Simulation summary

hexagonal As3NSi3 (P6_3/m, no. 176)
functional: PBE+D3
computed VBM–CBM gap: 0.22 eV

rhombohedral HfSe6Zr2 (R-3, no. 148), 2D sheet, 3 monolayers
functional: r2SCAN+D3(BJ)
conduction band minimum below the vacuum level: 5.16 eV

baddeleyite-type O2Ti (001), film thickness 7.4 Å
functional: hybrid DFT (HSE06)
conduction band minimum below the vacuum level: 4.24 eV
observed: O2Ti (rutile, P42/mnm): electron affinity = 4 eV (single crystal, derived from Au barrier height, assuming effective mass 9 m0, Au Schottky barrier)

CuPt-ordered InP0.5As0.5 (11-20), film thickness 6.3 Å
functional: HSE06@PBE
computed VBM–CBM gap: 1.12 eV

OZn (10-10), film thickness 5.6 Å
functional: DFT (PBEsol)
conduction band minimum below the vacuum level: 4.61 eV
observed: electron affinity = 4.6 eV ((10-10) face)

AgCuF4 (P21/c), (001) surface, 5.7 Å film
functional: DFT (LDA)
conduction band minimum below the vacuum level: 7.44 eV

orthorhombic ordered In0.5Al0.5N (100) (Pna2_1, no. 33), film thickness 14.4 Å
functional: DFT (PBE)
conduction band minimum below the vacuum level: 4.32 eV

cubic AlCuRu (F-43m, no. 216)
functional: PW91
computed VBM–CBM gap: 0.00 eV

epsilon-NTa (10-10) (P-62m, no. 189), film thickness 15.1 Å
functional: AM05
remark: doubtful: it includes the strain energy of another functional's geometry
surface energy per unit area: 3.76 J m⁻²

monoclinic ordered Si1.5Ge1.5N4 (Pm, no. 6), C_{N} (site 5 of 8), 6.25% C substitution
functional: DFT (r2SCAN)
net spin magnetization integrated over the cell: 1 Bohr magnetons
largest local magnetic moment (spin contribution): 0.248 Bohr magnetons

HfZr2TiO8 (I-4), neutral Hf vacancy, 48-atom cell
functional: DFT (r2SCAN)
average outward movement of the atoms coordinating the defect site: 0.006 angstrom
max. displacement of host atoms: 0.244 angstrom

trigonal Al2As6Ga3Sc (P31m, no. 157), Ti_{Al}, 1 in every 6 substituted
functional: revPBE
remark: doubtful: it includes the strain energy of another functional's geometry
substitution energy E_sub: 0.86 eV

orthorhombic ordered Sn0.5Ge0.5O2 (Pnc2, no. 30)
functional: DFT (PBEsol)
static k value: 15.7

Ga5P3As2 (R3m), (11-20) surface, 7.8 Å film
functional: DFT (LDA)
conduction band minimum below the vacuum level: 4.26 eV

Sb2Se2Te, 2D sheet, with -1.6% equibiaxial strain applied in the sheet plane
functional: DFT (PBEsol)
remark: doubtful
conduction band minimum below the vacuum level: 4.38 eV

hexagonal MoS4Zr (P-6m2, no. 187), Se_{S} (next to 3 Mo), 1 in every 16 substituted
functional: LAK
remark: doubtful
density of states within about 0.4 eV of the Fermi energy: 0.157 states/eV per atom

rhombohedral O8Ru3W (R-3, no. 148), F_{O} (next to 3 Ru), 12.5% F substitution
functional: DFT (PBE)
density of states within about 0.4 eV of the Fermi energy: 0.560 states/eV per atom

Fe2Ni, (10-10) film, about 10 Å thick ({211} on the underlying cubic axes), with Ru for the outermost Fe
functional: DFT (PBE)
WF: 4.74 eV

B31 NiSi (100), film thickness 7.6 Å
functional: DFT (LDA)
density of states within about 0.2 eV of the Fermi energy: 0.556 states/eV per atom

C54 TiSi2 (Fddd)
functional: MACE-MPA-0 (machine-learned potential)
atomic volume: 14.0 Å^3/atom
observed: volume = 14.14 Å³/atom (diffraction)

trigonal C2Na2Pd (11-20) (P-3m1, no. 164), film thickness 4.5 Å
functional: HSE06@PBE
computed VBM–CBM gap: 2.05 eV
observed: bulk C2Na2Pd (P-3m1): smallest direct gap = 2.09 eV (powder, diffuse reflectance)

tetragonal IrPd (110) (P4/mmm, no. 123), film thickness 3.9 Å
functional: DFT (PBE)
surface energy per unit area: 2.04 J m⁻²

willemite-II N4Si3, Al_{Si}, 1 in every 12 substituted
functional: DFT (PBEsol)
net spin magnetization integrated over the cell: 0.995 Bohr magnetons
largest local magnetic moment (spin contribution): 0.063 Bohr magnetons

rock-salt SSc (110), film thickness 7.3 Å
functional: DFT (PBEsol)
density of states within about 0.2 eV of the Fermi energy: 0.575 states/eV per atom

tetragonal BH4Na (P4_2/nmc, no. 137)
functional: DFT (PBEsol)
remark: doubtful
unit-cell parameter a: 4.272 angstrom
lattice constant c: 5.813 angstrom
observed: a = 4.332 Å (low-temperature tetragonal, below 190 K, X-ray diffraction)

tetragonal ordered W0.5Mo0.5O3 (P4mm, no. 99), neutral V_{O} (next to 1 Mo), vs. pure elements, 32 atoms/cell
functional: WC
remark: doubtful: it includes the strain energy of another functional's geometry
defect formation enthalpy ΔH_f: 2.82 eV

tetragonal MgO2Pb (P4mm, no. 99)
functional: r2SCAN+rVV10
directionally averaged hole effective mass (harmonic mean): 1.225 m₀

orthorhombic ordered VTa0.5Nb0.5O4 (Pmm2, no. 25)
functional: DFT (PBEsol)
mean bond length at the Ta site for 5-fold coordination: 1.949 angstrom

monoclinic ordered W0.125Mo0.875N (Cm, no. 8)
functional: SCAN
density of states within about 0.4 eV of the Fermi energy: 0.372 states/eV per atom

Co, (0001) film, about 8 Å thick
functional: DFT (PBE)
WF: 4.99 eV

SnS2, sheet
functional: DFT (r2SCAN)
average two-dimensional elastic modulus E_2D: 74.42 N/m

MgTe, (10-10)-oriented film, around 7 angstroms thick, outermost tellurium swapped out for selenium
functional: DFT (PBE)
ionization potential (IP): 5.61 eV